HSE06 predicts that cubic SnCoTa in F-43m, no. 216 (on the lattice of VCoSn) has a magnetic moment of 0.00 μB/atom.

LDA predicts that MnCr2S4 in P-1 (on the lattice of MnCr2Se4) has a magnetic moment of 0.00 μB/atom. In the lab, MnCr2S4 (Fd-3m) shows a net moment of 0.176 μB/atom (roughly, in a non-collinear structure of the Yafet–Kittel type, at 1.8 K, by SQUID magnetometry, on a single crystal).